DFT results

formula & space group & method & remark & result & experiment \\
\hline
Sc2MoO6 & P42/mnm & hybrid DFT (HSE06) & - & theoretical direct band gap 3.08 eV; theoretical energy gap including spin-orbit interaction 3.05 eV & - \\
C$_{10}$H$_{16}$CoO$_{10}$ & P-1 & hybrid DFT (HSE06) & - & theoretical direct band gap 4.13 eV & - \\
Li$_2$CaSiS$_4$ & I-42m & hybrid DFT (HSE06) & - & theoretical direct band gap 3.71 eV; theoretical energy gap including spin-orbit interaction 3.70 eV & - \\
ErCo(CN)$_6$ & P6$_3$/mmc & hybrid DFT (HSE06) & 4f levels left out & theoretical direct band gap 6.30 eV & - \\
InS2BrO8 & C2/m & hybrid DFT (HSE06) & - & theoretical direct band gap 3.96 eV; theoretical energy gap including spin-orbit interaction 3.96 eV & - \\
CuGaHfSe$_3$ & Cmcm & hybrid DFT (HSE06) & - & theoretical direct band gap 1.28 eV; theoretical energy gap including spin-orbit interaction 1.17 eV; theoretical minimum direct band gap with spin-orbit coupling 1.21 eV & - \\
Sr$_4$N$_2$HBr & R-3m & hybrid DFT (HSE06) & - & theoretical direct band gap 2.90 eV; theoretical energy gap including spin-orbit interaction 2.89 eV & - \\
CsLaW$_2$O$_8$ & C2/c & hybrid DFT (HSE06) & - & theoretical direct band gap 5.30 eV; theoretical energy gap including spin-orbit interaction 5.24 eV; theoretical minimum direct band gap with spin-orbit coupling 5.26 eV & - \\
MoO$_3$-II & - & hybrid DFT (HSE06) & - & theoretical direct band gap 4.23 eV; theoretical energy gap including spin-orbit interaction 3.29 eV & MoO3 (orthorhombic alpha-MoO3, Pnma): smallest direct gap = 3.2 eV (nanostructure, diffuse reflectance spectroscopy), band gap = 3.2 eV \\
C18H20O4 & P-1 & hybrid DFT (HSE06) & - & theoretical direct band gap 4.90 eV; theoretical energy gap including spin-orbit interaction 4.82 eV & - \\
C$_{15}$H$_8$Cl$_5$NO & P-1 & hybrid DFT (HSE06) & - & theoretical direct band gap 3.83 eV; theoretical energy gap including spin-orbit interaction 3.79 eV & - \\
RaCoIO6 & P312 & hybrid DFT (HSE06) & - & theoretical direct band gap 4.18 eV; theoretical energy gap including spin-orbit interaction 3.92 eV; theoretical minimum direct band gap with spin-orbit coupling 4.12 eV & - \\
GaCrWO$_6$ & P4$_2$nm & r2SCAN+U & - & theoretical direct band gap 2.07 eV; theoretical energy gap including spin-orbit interaction 2.02 eV & - \\
Li$_3$Y$_2$NpSe$_6$ & C2/m & DFT (r2SCAN) & - & theoretical direct band gap 1.18 eV; theoretical energy gap including spin-orbit interaction 0.66 eV & - \\
NaCaCrCl$_6$ & P-31c & hybrid DFT (HSE06) & - & theoretical direct band gap 4.13 eV & - \\
NpIBrF & R3m & hybrid DFT (HSE06) & - & theoretical direct band gap 3.27 eV & - \\